Simulation summary

compound, space group, system, theory, remark, result, expt.
Ta2LiNaO6, "R3, no. 146", +1.5% uniaxial strain along [0001], GGA-PBE, -, theoretical smallest direct gap 3.373 eV, -
ordered Hf0.5Zr0.5S2, -, "2D form, -1.5% biaxial strain in its plane", r²SCAN, -, theoretical band gap 1.40 eV, -
RuTiBa2O6, "P4/mmm, no. 123", -1% biaxial strain in the (001) plane, GGA-PBE, -, density of states within about 0.2 eV of the Fermi level 0.395 states/eV per atom; spin polarisation near the Fermi level 13.49 %, -
GeSi2C3, P63mc, -0.8% biaxial strain in the (11-20) plane, MACE-MPA-0 (machine-learned potential), -, volume 11.0 Å³ per atom, -
TaK3O8, "I-42m, no. 121", -, PBE0@PBE, -, theoretical smallest direct gap 6.484 eV, -
AuSb2GaTe5, "P-3m1, no. 164", P-3m1 order with 33% unlike pairs, DFT-LDA, doubtful: it includes the strain energy of another functional's geometry, energy relative to the P3m1 order -0.018 meV/atom, -
AlZr, "P4/mmm, no. 123", -, vdW-DF-cx, -, volume 18.9 Å³ per atom, -
AgAu3Pd, "P3m1, no. 156", -, PET-OMat-S (machine-learned potential), -, volume 19.7 Å³ per atom, -
HfSnO4, Cmmm, -, HSE06@PBE, -, theoretical smallest direct gap 3.909 eV, -
ordered MoS1.75Se0.25, "Cm, no. 8", -, r²SCAN, doubtful: it includes the strain energy of another functional's geometry, formation energy -0.95 eV per atom, -
Ta2ScLuO8, "Cm, no. 8", -, GGA-PBEsol, -, formation energy -3.16 eV per atom, -
ZnGeTi2O6, "R3, no. 146", "-3% biaxial strain in the (0001) plane, other dimensions held", HSE03, -, theoretical band gap 1.65 eV, -
BiScAl2O6, I-42m, at 2 GPa, GGA-PBEsol, -, lattice constant a 5.177 Å; lattice constant c 7.440 Å; density 6.727 g/cm³; mean distance to the nearest neighbour 1.964 Å; shortest distance from Al to its first shell of neighbours 1.860 Å; longest distance from Al to its first shell of neighbours 1.903 Å, -
hexagonal La2O3, "P-3m1, no. 164", -0.8% biaxial strain in the (0001) plane, r²SCAN, -, strain normal to the (0001) plane 1.012 %, -
Sn4GeSi7, "Cm, no. 8", -, GGA-PBEsol, -, volume 24.6 Å³ per atom, -
3R-MoS2, -, -, DFT-LDA, without LO-TO splitting, highest zone-center phonon frequency 471 cm⁻¹, "MoS2 (P63/mmc): highest zone-centre phonon 470 cm⁻¹ (300 K, infrared reflectivity)"